Computed values

When BN (F-43m) is measured, the shear modulus is 409 GPa (cubic, isotropic average), the Young's modulus is 862 GPa (cubic, 298 K), the C11 is 820 GPa (cubic, 298 K), the C12 is 190 GPa (cubic, 298 K) and the C44 is 480 GPa (cubic). When BN [F-43m, #216] is calculated with MACE-MPA-0 (machine-learned potential), the Hill-averaged shear modulus G_H is 307.0 GPa, the isotropic Young's modulus in the Voigt–Reuss–Hill (VRH) scheme is 713.0 GPa, the elastic constant C11 is 682.0 GPa, the elastic constant C12 is 184.9 GPa and the elastic constant C44 is 353.6 GPa.
We ran r2SCAN on Nb2CN [Pm] (-2% biaxial strain in the (100) plane) (remark: doubtful: the k-mesh, or the interpolation on it, may be too coarse) and found that its shortest Nb–neighbor distance in the first coordination shell is 2.109 Å.
We ran r2SCAN on half-Heusler MgCuBi [F-43m, #216] (biaxial ε_∥ = +0.75%, (110) plane) and found that its electronic DOS in a window of about ±0.2 eV centered on the Fermi energy is 0.159 states/eV per atom, its average v_F is 7.338 10⁵ m/s, its strain energy is 0.984 meV atom⁻¹ and its average of the two in-plane principal stresses (tension taken as positive) is 0.924 GPa.
When Na2Mn2Sb2O7 [P-3m1] is calculated with r2SCAN, the magnetic moment per atom is 0.6 Bohr magnetons per atom.
We ran PBEsol on a 2D slab of NbWS2Se2 (-1.5% in-plane biaxial strain) (remark: doubtful) and found that its E_vac − E_F is 5.8 eV.
We ran r2SCAN on Li3CrS4 [P-43m, #215] and found that its calculated bandgap energy is 0.0 eV.
When ZrSi3O8 [P2/m, #10] is calculated with PBE (remark: without LO-TO splitting), the highest phonon wavenumber at q = 0 (without LO–TO splitting) is 886 1/cm.
Experiment gives ErCo4B4 (P42/nmc) a = 5.016, c = 6.989 Å (298 K). When ErCo4B4 [P42/nmc, #137] is calculated with PBE, the length of lattice vector a is 4.991 Å and the lattice parameter c is 6.947 Å.
We ran PET-OMat-S (machine-learned potential) on AuGaPAs [Pmm2, #25] (remark: without LO-TO splitting) and found that its highest phonon wavenumber at q = 0 (without LO–TO splitting) is 327 1/cm.
Measurements on V2O5 (Pmmn) find a volume of 12.65 Å³/atom (diffraction). When B-V2O5 is calculated with PBE, the cell volume per atom is 11 A^3/atom.
When Ti2SnGeO8 [Cmm2, #35] is calculated with PBEsol, the orientationally averaged effective hole mass (harmonic average) is 1.626 mₑ.
When ordered Sc0.75In0.25N [P4/mmm, #123] (-2% uniaxial strain parallel to [100]) is calculated with PET-MAD-S 1.6 (machine-learned potential), the lowest Γ-point phonon frequency excluding acoustic modes (imaginary reported as negative) is 128.6 1/cm.
When CdZn3S2Se2 [R3m, #160] (biaxial ε_∥ = -1.2%, (11-20) plane) is calculated with r2SCAN, the length of lattice vector a is 3.962 Å, the lattice parameter c is 38.82 Å, the D_calc is 4.954 g/cm^3, the ⟨d_NN⟩ is 2.380 Å, the shortest S–neighbor distance in the first coordination shell is 2.312 Å and the maximum distance from S to its first-shell neighbors is 2.495 Å.
When C15 ZrV2 [Fd-3m, #227] (biaxial ε_∥ = -2.4%, (001) plane) is calculated with r2SCAN, the lowest Γ-point phonon frequency excluding acoustic modes (imaginary reported as negative) is -34.86 1/cm.
When TiGeO4 [P-4m2, #115] is calculated with PBE, the cell volume per atom is 10 A^3/atom.
We ran PBE on MgIrAs2 [R3m, #160] (1.5 GPa) and found that its length of lattice vector a is 4.043 Å, its lattice parameter c is 19.91 Å, its D_calc is 6.476 g/cm^3, its ⟨d_NN⟩ is 2.416 Å, its shortest Ir–neighbor distance in the first coordination shell is 2.351 Å and its maximum distance from Ir to its first-shell neighbors is 2.393 Å.
We ran r2SCAN on PbCdS2 [R3m, #160] and found that its CBM effective mass is 0.73 mₑ.
When Si6GeSn5 [Cm, #8] is calculated with PET-OMat-S (machine-learned potential), the cell volume per atom is 29 A^3/atom.
When VCl [Fm-3m, #225] is calculated with AM05 (remark: not the ground state), the magnetic moment per atom is 1.7 Bohr magnetons per atom.
When ordered AlP0.25As0.75 [Amm2, #38] (biaxial ε_∥ = -1.6%, (001) plane) is calculated with r2SCAN, the calculated direct band gap is 1.788 eV.
We ran optB88-vdW on TaMoCuAl5 [P4/mmm] (remark: doubtful: it includes the strain energy of another functional's geometry) and found that its formation energy from the elements is -0.2 eV/atom.
We ran r2SCAN on GeSiN2O [P21, #4] and found that its cell volume per atom is 13 A^3/atom.
When a 2D slab of Sb2O2ClBr (uniaxially strained in-plane by +2.4%, normal to a shortest lattice vector) is calculated with PBEsol, the calculated direct band gap is 1.756 eV.
Measurements on unstrained PbBr2 (Pnma) find a volume of 30.34 Å³/atom (diffraction). When PbBr2 [P42/mnm] (-0.5% biaxial strain in the (001) plane) is calculated with MACE-MPA-0+D3(BJ) (machine-learned potential), the cell volume per atom is 38 A^3/atom.
As measured, HfO2 (P21/c) has a band gap of 5.7 eV (monoclinic). We ran HSE06@PBE on monoclinic HfO2 [P21/c, #14] and found that its calculated bandgap energy is 5.9 eV.
We ran PBEsol on BaSnNb2O6 [P4/mmm] and found that its electronic DOS in a window of about ±0.2 eV centered on the Fermi energy is 0.307 states/eV per atom.
When rock-salt ScBi is calculated with PBEsol, the electronic DOS in a window of about ±0.2 eV centered on the Fermi energy is 0.199 states/eV per atom and the average v_F is 6.418 10⁵ m/s.
When Nb2S2TeSe [R3m, #160] ((0001) plane strained biaxially by +1.5%, remaining dimensions unchanged) is calculated with LDA, the electronic DOS in a window of about ±0.4 eV centered on the Fermi energy is 0.738 states/eV per atom.
We ran r²SCAN+SOC on B1 YSe (biaxial ε_∥ = -2.4%, (001) plane) and found that its electronic DOS in a window of about ±0.2 eV centered on the Fermi energy is 0.462 states/eV per atom, its average v_F is 8.817 10⁵ m/s, its strain energy is 21.08 meV atom⁻¹ and its average of the two in-plane principal stresses (tension taken as positive) is -6.280 GPa.
We ran PBE+U on EuNi2Si [Pnma, #62] and found that its largest on-site spin moment is 6.690 μ_B.
As measured, SiC (27-layer polytype, R3m) at ambient pressure has a volume of 10.34 Å³/atom (diffraction). When SiC [Pmma] (at 4 GPa) is calculated with RPBE, the cell volume per atom is 11 A^3/atom.
We ran r2SCAN on a 2D slab of ordered GaTe0.5Se0.5 (-0.5% in-plane biaxial strain) (remark: doubtful) and found that its electron affinity (EA) is 4.0 eV.